First-principles data

PBEsol run on InGa4Sb3Te3 (Pmm2) finished: shear modulus (Hill average) = 17.35 GPa, Young's modulus (Hill average) = 44.10 GPa, highest zone-centre vibration of the computed cell = 221.2 cm⁻¹, energy of mixing from Ga5Sb3Te3 and In5Sb3Te3 in the Pmm2 structure = 13.71 meV/atom, Poisson's ratio (Hill average) = 0.271, longitudinal speed of sound in a polycrystal = 3.162 km/s
PBEsol run on ordered Sn₀.₄Ge₀.₃Si₀.₃ (#160) finished: energy of formation = 0.13 eV/atom
HSE06 run on Sr₂SbI (#166) finished: mean electron mass = 0.39 m_e
HSE06 run on PbInTlBr₂I₂ (#8) finished: mean distance from In to its 8 nearest neighbours = 3.651 Å, mean distance from Tl to its 8 nearest neighbours = 3.633 Å
GLLB-SC run on NBrCl (#2) (remark: doubtful) finished: mean electron mass = 2.26 m_e
LDA run on Bi₄SSeTe₄ (#6) finished: energy of formation = -0.23 eV/atom
r²SCAN+rVV10 run on AlB2-type MnB2 (P6/mmm) finished: energy of formation = -0.37 eV/atom; vs measured: formation enthalpy -94.1 kJ/mol (hexagonal, 298.15 K)
r2SCAN run on francium rhodium fluoride (Fr₂RhF₅) (#123) finished: lattice constant a = 6.756 Å, lattice constant c = 4.063 Å, density = 5.767 g/cm³, mean distance to the nearest neighbour = 2.282 Å, mean distance from Fr to its 10 nearest neighbours = 3.205 Å
AM05 run on titanium iridium ruthenium germanide (TiIrRuGe) (#119) finished: density of states within about 0.2 eV of the Fermi level = 0.316 states/eV per atom, mean Fermi velocity = 5.735 10⁵ m/s
B1WC run on 3R-copper gallium oxide finished: theoretical band gap = 2.30 eV; vs measured: band gap 2.55 eV (powder, optical absorption)
HSEsol run on RhCoIr₂Ba₂B₄ (#21) finished: longitudinal speed of sound in a polycrystal = 4.781 km/s, transverse speed of sound in a polycrystal = 2.776 km/s, elastic Debye temperature = 359.5 K
v2-sregTM run on BaMn2NAs (I4mm) finished: density of states within about 0.2 eV of the Fermi level = 0.480 states/eV per atom, spin polarisation near the Fermi level = -6.22 %, largest spin moment on one atom = 1.501 μB